DFT results

DFT-LDA run on Nb5CN4 (R-3m) finished: density of states within about 0.2 eV of the Fermi energy = 0.421 states/eV per atom
SCAN+rVV10 run on Ti4CoCu (P4/mmm), +1% biaxial strain in the (110) plane, other dimensions held finished: density of states within about 0.2 eV of the Fermi energy = 0.607 states/eV per atom, near-EF spin polarization = -0.19 %, highest spin magnetic moment among all atomic sites = 1.173 Bohr magnetons
optB88-vdW run on TaWMoCo5 (Amm2) finished: density of states within about 0.2 eV of the Fermi energy = 1.052 states/eV per atom, near-EF spin polarization = 5.94 %, highest spin magnetic moment among all atomic sites = 0.460 Bohr magnetons
r2SCAN meta-GGA run on Sr2Pt3AuGa4 (P-4m2), (001) biaxial strain, ε = -1% finished: density of states within about 0.2 eV of the Fermi energy = 0.469 states/eV per atom, total energy per atom referenced to zero strain = 0.823 meV atom⁻¹, average in-plane normal stress (+ tensile, − compressive) = -0.619 GPa
vdW-DF-cx run on HfNb3N4 (C2/m) finished: density of states within about 0.2 eV of the Fermi energy = 0.385 states/eV per atom
r2SCAN meta-GGA run on TiGa2 (Cmmm), -2.4% uniaxial strain along [010] finished: density of states within about 0.2 eV of the Fermi energy = 0.352 states/eV per atom, total energy per atom referenced to zero strain = 5.052 meV atom⁻¹, longitudinal stress in uniaxial tension (+) or compression (−) = -4.096 GPa
DFT (PBEsol) run on BaLa2FeO6 (R-3), on the lattice of BaSc2FeO6 finished: density of states within about 0.2 eV of the Fermi energy = 0.509 states/eV per atom, near-EF spin polarization = -100 %, highest spin magnetic moment among all atomic sites = 1.698 Bohr magnetons
r²SCAN+D3(BJ) run on ordered AgGaS1.5Se0.5 (R3m) finished: density of states within about 0.2 eV of the Fermi energy = 0.356 states/eV per atom
DFT (PBEsol) run on ordered Sr0.5Ca0.5CuAs (P-3m1), [0001] axis strained uniaxially by +1.5% finished: density of states within about 0.2 eV of the Fermi energy = 0.139 states/eV per atom, total energy per atom referenced to zero strain = 0.824 meV atom⁻¹, longitudinal stress in uniaxial tension (+) or compression (−) = 1.119 GPa
DFT-LDA run on CsBe4Sb3 (P4/mmm) finished: density of states within about 0.2 eV of the Fermi energy = 0.045 states/eV per atom
DFT (PBEsol) run on CrRh3 (Pm-3m) finished: density of states within about 0.2 eV of the Fermi energy = 0.908 states/eV per atom, average Fermi velocity = 4.959 10⁵ m/s, near-EF spin polarization = 39.12 %, highest spin magnetic moment among all atomic sites = 1.673 Bohr magnetons
HSE06 hybrid DFT run on UNiGa5 (P4/mmm) (remark: not the ground state) finished: density of states within about 0.2 eV of the Fermi energy = 0.279 states/eV per atom, near-EF spin polarization = -10.60 %
HSE06 hybrid DFT run on Ru2Al3 (I4/mmm), [100] axis strained uniaxially by -1.5% finished: density of states within about 0.2 eV of the Fermi energy = 0.184 states/eV per atom
vdW-DF-cx run on FeB (Pnma) finished: density of states within about 0.2 eV of the Fermi energy = 0.793 states/eV per atom, near-EF spin polarization = -76.30 %, highest spin magnetic moment among all atomic sites = 1.181 Bohr magnetons; vs experimental value: ordered moment 1.1 μB (for Fe, 4 K, magnetisation)
r2SCAN meta-GGA run on Sc2AsTe (R-3m), +1% uniaxial strain along [11-20] finished: density of states within about 0.2 eV of the Fermi energy = 0.473 states/eV per atom, average Fermi velocity = 4.601 10⁵ m/s, total energy per atom referenced to zero strain = 0.860 meV atom⁻¹, longitudinal stress in uniaxial tension (+) or compression (−) = 1.144 GPa
SOGGA11 run on Mn2Pt3Au3 (Pmmm) finished: density of states within about 0.2 eV of the Fermi energy = 0.251 states/eV per atom, near-EF spin polarization = 60.65 %, highest spin magnetic moment among all atomic sites = 4.023 Bohr magnetons